First-principles data

Experiment gives FeSi (P213) a band gap of 0.07 eV (cubic B20, single crystal, 10 K, infrared reflectivity with Kramers-Kronig analysis). According to DFT-HSE06, ε-iron monosilicide (P2₁3) has a calculated bandgap energy of 0.0 eV.
At the PET-MAD level, the (210) face of CrNiP (Pnma) shows a MLIP molecular adsorption energy of N₂ (MLIP-relaxed structures) of -0.84 eV.